{"formula": "calcite-type VBO3", "measured": "volume 8.64 Å³/atom (diffraction)", "xc": "r2SCAN meta-GGA", "V/N [Å³/atom]": 9.0}
{"formula": "hexagonal LaBr3", "sg": "P63/m", "measured": "formation enthalpy -904.3 kJ/mol, or -2.343 eV/atom (298.15 K, quoted from Cordfunke and Konings' critical assessment)", "xc": "LAK", "ΔHf [eV/atom]": -2.27}